Simulation summary

Na3Li(SO4)2·6H2O (R3c, no. 161) was studied in MS2, where its atomic volume equals 9.6 Å³ per atom. As measured, LaTe (Fm-3m) has a volume of 32.91 Å³/atom (diffraction). Within revPBE, B1 LaTe is found to have an atomic volume of 34.8 Å³ per atom. As measured, As4S3 (Pnma) has a volume of 26.28 Å³/atom (diffraction). Within PBE0, dimorphite (As4S3) (remark: it relaxed far from the starting structure) is found to have an atomic volume of 33.7 Å³ per atom. Within r²SCAN, half-Heusler NbFeSb is found to have an atomic volume of 17.3 Å³ per atom. LiGdF4 (I41/a, no. 88) was studied in r²SCAN0, where its atomic volume equals 12.2 Å³ per atom. Measurements on RuP4 (P-1) find a volume of 15.44 Å³/atom (diffraction). beta-RuP4 was studied in vdW-DF2, where its atomic volume equals 17.2 Å³ per atom. In the lab, RhSe2 (Pa-3) shows a volume of 17.84 Å³/atom (diffraction). Within GGA-PBEsol, pyrite-type RhSe2 (Pa-3) is found to have an atomic volume of 17.9 Å³ per atom. When PbSiO3 (P2/c) is measured, the volume is 14.79 Å³/atom (diffraction). Within vdW-DF3-opt2, alamosite (PbSiO3) is found to have an atomic volume of 14.9 Å³ per atom. In the lab, Ag2CrO4 (Pnma) shows a volume of 13.99 Å³/atom (diffraction). Within r²SCAN, Ag2CrO4 (Pnma) is found to have an atomic volume of 13.7 Å³ per atom. As measured, Rb2S (Fm-3m) has a volume of 37.31 Å³/atom (diffraction). cubic Rb2S was studied in HSEsol, where its atomic volume equals 37.5 Å³ per atom. Within revTPSS, LaNi (Cmcm, no. 63) is found to have an atomic volume of 22.0 Å³ per atom. When RhPb (P6/mmm) is measured, the volume is 20.61 Å³/atom (diffraction). Within PET-OMATPES (a learned potential that was trained on r²SCAN), at its own relaxed structure and not DFT's, RhPb (P6/mmm) is found to have an atomic volume of 21.0 Å³ per atom. In the lab, Na2SO3 (P-3) shows a volume of 13.10 Å³/atom (diffraction). Na2SO3 (P-3, no. 147) was studied in r²SCAN+D4, where its atomic volume equals 12.8 Å³ per atom. Within vdW-DF-cx, Pb3BiV3O12 (Cc) is found to have an atomic volume of 16.3 Å³ per atom. Within optB86b-vdW, rock-salt ThC (Fm-3m) is found to have an atomic volume of 18.9 Å³ per atom. Na2Ti2As2O (I4/mmm, no. 139) was studied in revPBE, where its atomic volume equals 18.8 Å³ per atom. Measurements on GdFeO3 (Pnma) find a volume of 11.50 Å³/atom (diffraction). GdFeO3 (Pnma, no. 62) was studied in PBE+D3, where its atomic volume equals 11.5 Å³ per atom. As measured, BiPS4 (Ibca) has a volume of 24.13 Å³/atom (diffraction). Within r²SCAN, BiPS4 (Ibca, no. 73) is found to have an atomic volume of 24.8 Å³ per atom. When TiNi3 (P63/mmc) is measured, the volume is 11.67 Å³/atom (diffraction). η-TiNi3 (P63/mmc) was studied in OFR2, where its atomic volume equals 11.3 Å³ per atom. In experiments on BaHgSe2 (Pmc21), the volume is 30.76 Å³/atom (153 K, diffraction). BaHgSe2 (Pmc21, no. 26) was studied in r²SCAN0, where its atomic volume equals 31.6 Å³ per atom. In experiments on TaSi2 (P6422), the volume is 14.47 Å³/atom (diffraction). C40 TaSi2 (P6422, no. 181) was studied in optB86b-vdW, where its atomic volume equals 14.6 Å³ per atom. Eu (Im-3m, no. 229) was studied in BLYP, where its atomic volume equals 44.3 Å³ per atom. Experimentally, Cu3VS4 (P-43m) has a volume of 19.59 Å³/atom (diffraction). Within GGA-PBEsol, sulvanite Cu3VS4 (P-43m) is found to have an atomic volume of 18.9 Å³ per atom. When Tl3PS4 (Pnma) is measured, the volume is 26.53 Å³/atom (diffraction). Tl3PS4 (Pnma, no. 62) was studied in MS2, where its atomic volume equals 27.2 Å³ per atom. Experimentally, TeCl4 (C2/c) has a volume of 29.59 Å³/atom (173 K, diffraction). TeCl4 (C2/c) was studied in GGA-PBE (remark: it relaxed far from the starting structure), where its atomic volume equals 40.0 Å³ per atom. When IrSi (Pnma) is measured, the volume is 13.99 Å³/atom (diffraction). MnP-type IrSi (Pnma, no. 62) was studied in r²SCANh, where its atomic volume equals 14.0 Å³ per atom. In experiments on Zn3In2S6 (P3m1), the volume is 22.29 Å³/atom (diffraction). Within r²SCAN, Zn3In2S6 (P3m1, no. 156) is found to have an atomic volume of 21.6 Å³ per atom. Experimentally, TmAs (Fm-3m) has a volume of 23.28 Å³/atom (diffraction). Within MS2, rock-salt TmAs is found to have an atomic volume of 22.9 Å³ per atom. Experimentally, CdCr2S4 (Fd-3m) has a volume of 19.05 Å³/atom (diffraction). CdCr2S4 thiospinel was studied in revPBE, where its atomic volume equals 20.1 Å³ per atom. As measured, UO3 (Pm-3m) has a volume of 17.82 Å³/atom (diffraction). β-UO3 (P21, no. 4) was studied in vdW-DF3-opt2, where its atomic volume equals 15.2 Å³ per atom. Measurements on CaCuP2O7 (P21/c) find a volume of 11.77 Å³/atom (diffraction). CaCuP2O7 (P21/c, no. 14) was studied in r²SCAN, where its atomic volume equals 11.8 Å³ per atom. Measurements on SrBi2O6 (P-31m) find a volume of 15.77 Å³/atom (diffraction). SrBi2O6 (P-31m, no. 162) was studied in GGA-PBE, where its atomic volume equals 16.7 Å³ per atom.